Calculated properties

crystal  symmetry  system  method  remark  result  experimental value
half-Heusler RhTiSb  -  -  r2SCAN meta-GGA  -  hole conductivity effective mass (directional harmonic mean) 0.644 mₑ  -
magnesium germanium nitride  R3m  -  GGA-PBEsol  doubtful: the gap is so narrow that the bands may be inverted  hole conductivity effective mass (directional harmonic mean) 0.331 mₑ  -
InAl2N3  I-4m2  -  DFT-LDA  doubtful  hole conductivity effective mass (directional harmonic mean) 0.520 mₑ  -
KLi3I4  Pm-3m  -  rSCAN  -  hole conductivity effective mass (directional harmonic mean) 0.761 mₑ  -
cubic perovskite HgCsF3  Pm-3m  -  r2SCAN meta-GGA  doubtful  hole conductivity effective mass (directional harmonic mean) 0.870 mₑ  -
CsCl-type cesium iodide  Pm-3m  -  GGA-PBEsol  -  hole conductivity effective mass (directional harmonic mean) 0.856 mₑ; isotropic shear modulus μ (Hill approximation) 7.89 GPa; Hill Young's modulus E_H 19.62 GPa; elastic stiffness constant C11 24.84 GPa; elastic stiffness constant C12 6.74 GPa  shear modulus 7.24 GPa (CsCl type, 298 K, Hill average of measured single-crystal constants, ultrasonic pulse), Young's modulus 18 GPa, C11 24.46 GPa (CsCl type, single crystal, 298 K), C12 6.7 GPa (CsCl type, single crystal, 298 K)
CaF2  Fm-3m  -  GGA-PBEsol  -  hole conductivity effective mass (directional harmonic mean) 1.908 mₑ  -
zinc-blende ZnSe  F-43m  +2.25% biaxial strain in the (001) plane, other dimensions held  mBJ  -  hole conductivity effective mass (directional harmonic mean) 0.399 mₑ  unstrained ZnSe (zincblende, F-43m): hole mass 0.6 m_e (300 K)
zinc-blende ZnS  F-43m  -  GGA-PBE  -  hole conductivity effective mass (directional harmonic mean) 0.364 mₑ  hole mass 0.59 m_e (zincblende, 300 K)
Ga3P2Sb  I-4m2  -  GGA-PBE  -  hole conductivity effective mass (directional harmonic mean) 0.083 mₑ  -
ordered Mg0.5Hg0.5S  P-4m2  biaxially strained by -1% in the (001) plane  PBE+D3  -  hole conductivity effective mass (directional harmonic mean) 0.390 mₑ; strain energy per atom 0.566 meV atom⁻¹; average in-plane stress (tensile positive) -0.377 GPa  -
magnesite (MgCO3)  R-3c  +1% biaxial strain in the (0001) plane, other dimensions held  PBE+D4  -  hole conductivity effective mass (directional harmonic mean) 3.770 mₑ; strain energy per atom 1.894 meV atom⁻¹; average in-plane stress (tensile positive) 3.008 GPa  -
AlSrSiH  P3m1  -  GGA-PBEsol  -  hole conductivity effective mass (directional harmonic mean) 0.499 mₑ; isotropic shear modulus μ (Hill approximation) 43.29 GPa; Hill Young's modulus E_H 102.7 GPa; elastic stiffness constant C11 151.7 GPa; elastic stiffness constant C12 42.33 GPa  -
GaScYN3  P3m1  -  WC  -  hole conductivity effective mass (directional harmonic mean) 0.640 mₑ  -
3C-SiC  F-43m  +2.4% uniaxial strain along [110], other dimensions held  GGA-PBEsol  -  hole conductivity effective mass (directional harmonic mean) 0.487 mₑ; strain energy per atom 8.387 meV atom⁻¹; uniaxial stress (tension positive) 11.36 GPa  unstrained SiC (3C, F-43m): hole mass 0.45 m_e
B1 strontium sulphide  -  shear strain of +4.5% between the [001] and [110] directions  GGA-PBE  -  hole conductivity effective mass (directional harmonic mean) 0.557 mₑ; strain energy per atom 4.751 meV atom⁻¹; tangential stress 1.208 GPa  -
zinc-blende AlP  F-43m  -  LDA (VWN)  -  hole conductivity effective mass (directional harmonic mean) 0.341 mₑ  -
perovskite barium tin oxide  -  at 10 GPa  GGA-PBEsol  doubtful  hole conductivity effective mass (directional harmonic mean) 0.930 mₑ  -
Al2GaBN4  I-42m  biaxially strained by +0.8% in the (100) plane  GGA-PBEsol  -  hole conductivity effective mass (directional harmonic mean) 0.585 mₑ; isotropic shear modulus μ (Hill approximation) 145.5 GPa; Hill Young's modulus E_H 358.4 GPa; strain energy per atom 1.206 meV atom⁻¹; average in-plane stress (tensile positive) 2.786 GPa  -
zinc-blende AlAs  F-43m  at 1.5 GPa  revPBE  -  hole conductivity effective mass (directional harmonic mean) 0.248 mₑ  -
ordered Sc0.5In0.5N  P4/nmm  -  GGA-PBEsol  -  hole conductivity effective mass (directional harmonic mean) 0.482 mₑ; isotropic shear modulus μ (Hill approximation) 122.5 GPa; Hill Young's modulus E_H 303.7 GPa; elastic stiffness constant C11 375.7 GPa; elastic stiffness constant C12 79.76 GPa  -
fluorite-type strontium chloride  -  -  GGA-PBEsol  -  hole conductivity effective mass (directional harmonic mean) 1.010 mₑ; isotropic shear modulus μ (Hill approximation) 14.96 GPa; Hill Young's modulus E_H 39.70 GPa; elastic stiffness constant C11 72.79 GPa; elastic stiffness constant C12 20.84 GPa  shear modulus 14.41 GPa (fluorite, single crystal, 298 K, isotropic Hill average from single-crystal elastic constants, Brillouin scattering), C11 70.2 GPa (195 K, ultrasonic pulse echo), C12 17.3 GPa (195 K, ultrasonic pulse echo)
Al2InAs3  P3m1  -  LAK  -  hole conductivity effective mass (directional harmonic mean) 0.243 mₑ  -
PbCl2  Fm-3m  -  rSCAN  -  hole conductivity effective mass (directional harmonic mean) 1.350 mₑ  -
AlB2N3  I-4m2  biaxially strained by -0.8% in the (001) plane  PBE+D3(BJ)  doubtful  hole conductivity effective mass (directional harmonic mean) 0.795 mₑ  -
ScInYN3  P3m1  -  GGA-PBEsol  doubtful  hole conductivity effective mass (directional harmonic mean) 0.412 mₑ  -
PtHfSi  F-43m  +2.4% biaxial strain parallel to (001), zero out-of-plane strain  DFT-LDA  -  hole conductivity effective mass (directional harmonic mean) 0.400 mₑ  -
rock-salt calcium selenide  Fm-3m  at 1.5 GPa  optB88-vdW  -  hole conductivity effective mass (directional harmonic mean) 0.395 mₑ  -
ordered Ga0.5Al0.5Sb  I-42d  -  r2SCAN+rVV10  -  hole conductivity effective mass (directional harmonic mean) 0.140 mₑ  -
wurtzite aluminum nitride  P6_3mc  -  PBEsol+D3(BJ)  -  hole conductivity effective mass (directional harmonic mean) 0.677 mₑ  -
HgNa2O2  I4/mmm  biaxially strained by -4.5% in the (001) plane  PBE+D3(BJ)  doubtful  hole conductivity effective mass (directional harmonic mean) 1.806 mₑ  -
ZnCaO2  I4_1/amd  -  mBJ  doubtful  hole conductivity effective mass (directional harmonic mean) 1.862 mₑ  -